First-principles data

| crystal | symmetry | theory | remark | result | experimental value |
|---|---|---|---|---|---|
| Hf3Pd2CuZn3 | P-62m | r²SCAN | - | reflectance at a wavelength of 450 nm 53 %; reflectance at a wavelength of 550 nm 58 %; reflectance at a wavelength of 633 nm 57 %; reflectance at a wavelength of 650 nm 58 % | - |
| AcBeUN$_{3}$ | P2$_{1}$/m, No. 11 | r²SCAN | - | U spin moment magnitude (with SOC) 1.21 Bohr magnetons | - |
| SrAgF$_{6}$ | P$\bar{1}$, No. 2 | r²SCAN | - | B/G 2.03; longitudinal sound velocity v$_{L}$ 4.05 km s⁻¹; transverse wave speed c$_{T}$ 2.21 km s⁻¹; average sound velocity 2.46 km s⁻¹; Debye temperature θ$_{D}$ 312 K; minimum lattice thermal conductivity 0.85 W/(m K) | - |
| ZnRhTeO6 | P-31c | r²SCAN | - | V$_{zz}$(Zn) -0.41 ×10²¹ V/m²; η$_{Q}$(Zn) 0.06; Zn NQCC (absolute value) 1.21 MHz; highest-frequency Zn NQR line 0.362 MHz; V$_{zz}$(Rh) 6.50 ×10²¹ V/m²; η$_{Q}$(Rh) 0.00 | - |
| C$_{3}$H$_{5}$BrN$_{2}$O | P2$_{1}$/c, No. 14 | r2SCAN+rVV10 | - | formation energy relative to the convex hull 344 meV per atom; atomization energy per atom 4.25 eV atom⁻¹; calculated density 2.09 g/cm^3 | - |
| Li$_{5}$AgSe$_{3}$ | C2/c, No. 15 | r²SCAN | - | energy spacing of the two uppermost valence bands 0.01 eV | - |
| CaYSe$_{2}$ | P4/mmm, No. 123 | r²SCAN | - | calculated VBM–CBM gap 0.00 eV | - |
| Cu$_{5}$O$_{4}$(PO$_{4}$)$_{2}$ | Pc, No. 7 | r²SCAN | - | average volume per atom 10.8 Å3/atom | Cu5O4(PO4)2 (P21/c): volume 11.51 Å³/atom (diffraction) |
| NbIrSe$_{4}$ | Cm, No. 8 | r2SCAN+rVV10 shifted to the HSE06 gap | - | calculated absorption edge offset above E$_{g}$ 0.14 eV; direct optical absorption onset E$_{onset}$ at 10 μm⁻¹ 1.12 eV; 589 nm absorption coefficient due to k-conserving transitions 15 per μm; η$_{max}$ of an ideal 0.5 μm thick solar cell (direct transitions only) 20.0 % | - |
| KAlWO5 | C2/c | r²SCAN | - | effective hole mass m$_{h}$ along the reciprocal axis a* 3.0 m_0; hole eff. mass (b direction) 5.4 m_0; effective mass of holes in the c direction 6.6 m_0 | - |
| Sc4Nb2Ge3C3 | C2/c | r²SCAN | - | bare plasma frequency ω$_{pl}$ 2.68 eV; root-mean-square Fermi velocity 3.41 ×10⁵ m/s; ρ$_{0λ}$ product 24.9 ×10⁻¹⁶ Ω m²; ω$_{p}$,min 1.65 eV; max. plasma freq. 3.28 eV; ρλ product along the best axis 17.5 ×10⁻¹⁶ Ω m² | - |
| Cs$_{2}$Be$_{2}$F$_{7}$ | C2/m, No. 12 | r²SCAN | - | distance between the nearest beryllium and fluorine atoms 1.50 Å; distance between the nearest cesium and fluorine atoms 3.06 Å | - |
| Ba$_{8}$ZrTi$_{7}$O$_{24}$ | I4mm, No. 107 | r2SCAN shifted to the HSE06 gap | - | ordinary index n$_{o}$ at 589 nm (E ⊥ c) 2.30; real part of the refractive index for E ∥ c at 589 nm 2.25 | - |
| HfPd$_{6}$Al$_{5}$ | Immm, No. 71 | r²SCAN | metallic, and in good metals electrons carry most of the heat | B/G 3.45; longitudinal sound velocity v$_{L}$ 5.14 km s⁻¹; transverse wave speed c$_{T}$ 2.35 km s⁻¹; average sound velocity 2.65 km s⁻¹; Debye temperature θ$_{D}$ 320 K; minimum lattice thermal conductivity 0.90 W/(m K) | - |
| C8H10F2N6O3 | P-1 | r2SCAN+SOC | - | SOC-induced valence-band spin splitting 0.00 meV; valence-band spin-splitting strength α$_{v}$ 0.00 eV Å; spin-splitting energy ΔE (CB) 0.00 meV; spin-splitting parameter α of the conduction band 0.00 eV Å | - |
| BaMn(BO$_{3}$)$_{2}$ | R$\bar{3}$, No. 148 | r2SCAN+U | - | E(VB) − E(VB−1) in the spin channel of the valence-band maximum 0.01 eV | - |